DFT results

- trigonal ordered CdSe<sub>0.5</sub>Te<sub>0.5</sub>(11-20) [No. 156], 6.6 Å film: GLLB-SC theoretical direct gap E<sub>g</sub>,dir 3.179 eV
- tetragonal ordered Cs<sub>0.5</sub>K<sub>0.5</sub>(110) [No. 123], 12.2 Å film: PBEsol+D3(BJ) (remark: doubtful) density of states within about 0.2 eV of the Fermi energy 0.912 states/eV per atom
- trigonal YSc<sub>3</sub>Al<sub>2</sub>N<sub>6</sub> (yttrium scandium aluminum nitride) [No. 156], neutral nitrogen vacancy defect (Vac<sub>N</sub>) (site 5 of 6), 48-atom cell, from the pure elements: PBE formation energy E<sub>f</sub> 3.45 eV
- rhombohedral Fe-Co-Ni compound FeCo<sub>2</sub>Ni [No. 160]: r2SCAN theoretical E<sub>g</sub> 0.00 eV
- ordered Hf<sub>0.5</sub>Zr<sub>0.5</sub>NCl, substitutional titanium on the zirconium site (Ti<sub>Zr</sub>) in a sheet, 1 in 4: PBEsol a 3.543 Å, height difference Δz between the highest and lowest atoms 6.159 Å, average distance from the dopant site to its 4 nearest neighbors 1.990 Å, relative change in area per atom -1.501 %
- inverse perovskite Ca<sub>3</sub>OPb: LDA atomic volume 21.3 Å^3/atom [experiment: volume 22.77 Å³/atom (diffraction)]
- B2 CuY(110), 12.1 Å film: PW91 (remark: doubtful: it includes the strain energy of another functional's geometry) surface energy γ 1.28 J/m2
- trigonal ordered TlGaS<sub>0.5</sub>Se<sub>1.5</sub> [No. 156]: HSEsol theoretical widest gap in the density of states around E<sub>F</sub> 0.410 eV, theoretical occupied-unoccupied gap 0.410 eV
- orthorhombic O<sub>4</sub>SiTi(010) [No. 65], 9.4 Å film: r2SCAN electron affinity 6.67 eV
- Y3ScGaInN6 [Cm]: PBEsol calculated density 6.341 g/cm^3, mean nearest-neighbour distance 2.273 Å, a 16.81 Å, length of lattice vector b 3.323 Å, c-axis lattice parameter 5.782 Å, conventional unit-cell parameter β 109.8 deg
- trigonal Ag-Cu compound AgCu<sub>2</sub>(11-20) [No. 164], 4.0 Å film: r2SCAN work function 4.32 eV
- trigonal C<sub>2</sub>SiTi [No. 156], substitutional phosphorus on the carbon site (P<sub>C</sub>) (site 2 of 6), 1 in 24: r2SCAN net μ<sub>spin</sub> per cell 1 Bohr magnetons, maximum atom-resolved spin moment 0.115 Bohr magnetons
- trigonal ordered Sn<sub>0.75</sub>Si<sub>1.25</sub>GeC [No. 156], neutral tin vacancy defect (Vac<sub>Sn</sub>) (next to 3 C), 48-atom cell, from the pure elements: optB88-vdW (remark: doubtful: it includes the strain energy of another functional's geometry) formation energy E<sub>f</sub> 0.43 eV
- monoclinic Cu-Al compound Cu<sub>3</sub>Al<sub>4</sub>(100) [No. 12], 8.8 Å film: r2SCAN theoretical E<sub>g</sub> 0.00 eV
- Ta3Mo3N4 [P4mm], (110) surface, 4.3 Å film: r2SCAN work function 3.38 eV
- rhombohedral InGaZnO<sub>4</sub> (indium gallium zinc oxide) [No. 160], substitutional lead on the gallium site (Pb<sub>Ga</sub>), 1 in 4: PBE+D3 (remark: doubtful: it includes the strain energy of another functional's geometry) substitution energy 3.90 eV
- ordered AlSe<sub>0.5</sub>S<sub>0.5</sub>, substitutional arsenic on the sulfur site (As<sub>S</sub>) in a sheet, 1 in 8: HSE06@PBE VBM depth below vacuum 5.99 eV
- hexagonal TiMoS<sub>4</sub> (titanium molybdenum sulfide) [No. 187], substitutional hafnium on the titanium site (Hf<sub>Ti</sub>), 1 in 4: LDA density of states within about 0.4 eV of the Fermi energy 0.216 states/eV per atom
- α-Al<sub>2</sub>O<sub>3</sub>(0001), 4.4 Å film: MACE-MPA-0 (machine-learned potential) surface energy γ 1.70 J/m2 [experiment: Al2O3 (R-3c): mean surface energy 1 J/m² (from equilibrium with liquid nickel, sessile drop)]
- monoclinic ordered In<sub>0.25</sub>Ga<sub>0.5</sub>Al<sub>0.25</sub>Sb [No. 8]: r2SCAN atomic volume 30.5 Å^3/atom
- trigonal Ge<sub>2</sub>S<sub>5</sub>SbSc [No. 156]: rVV10 ΔE<sub>f</sub> -0.83 eV/atom
- monoclinic As<sub>3</sub>Ga<sub>2</sub>In<sub>4</sub>P<sub>3</sub> [No. 8], neutral phosphorus-on-gallium antisite defect (P<sub>Ga</sub>) (next to 1 As and 3 P), 36-atom cell: r2SCAN net μ<sub>spin</sub> per cell 0.000 Bohr magnetons, maximum atom-resolved spin moment 0.000 Bohr magnetons
- tetragonal Fe-Co-Pt compound FeCoPt<sub>2</sub> [No. 99]: PET-OMat-S (machine-learned potential) atomic volume 13.6 Å^3/atom
- trigonal CdH<sub>2</sub>O<sub>2</sub> [No. 164], nanosheet, 1 layer: r2SCAN (remark: doubtful) directionally averaged hole effective mass (harmonic mean) 1.289 m_0
- Co-Pd-Ni compound CoPdNi, (11-20) surface slab, about 8 Å thick: PW91 magnetization M 0.97 μB per atom
- HfNbCN [P4/mmm], neutral Hf vacancy, under +1.5% of biaxial strain in the (001) plane (on the ordered crystal's own axes), 32-atom cell: AM05 density of states within about 0.4 eV of the Fermi energy 0.337 states/eV per atom
- CdF<sub>2</sub> (cadmium fluoride), (111) surface slab, about 10 Å thick: PBE VBM depth below vacuum 8.28 eV
- hexagonal B<sub>2</sub>Nb: r2SCAN+D3(BJ)-ATM density of states within about 0.4 eV of the Fermi energy 0.313 states/eV per atom
- rhombohedral GeLi<sub>2</sub>O<sub>6</sub>W(11-20) [No. 148], 10.1 Å film: PBE mean nearest-neighbour distance 1.846 Å, z<sub>max</sub> − z<sub>min</sub> of the slab's atomic positions 10.00 Å, minimum nearest-neighbour distance 1.739 Å
- rhombohedral ordered CrCl<sub>1.5</sub>Br<sub>1.5</sub> [No. 146], nanosheet, 2 layers: rev-vdW-DF2 maximum atom-resolved spin moment 2.877 Bohr magnetons
- stishovite (O<sub>2</sub>Si), (001) facet, 6.7 Å film: LDA (remark: doubtful: it includes the strain energy of another functional's geometry) surface energy γ 3.29 J/m2 [experiment: O2Si (amorphous, fused silica): mean surface energy 0.3 J/m² (approximate, solid-vapour)]
- 3R-NbS2 [R3m], sheet, 2 layers: LDA work function 6.40 eV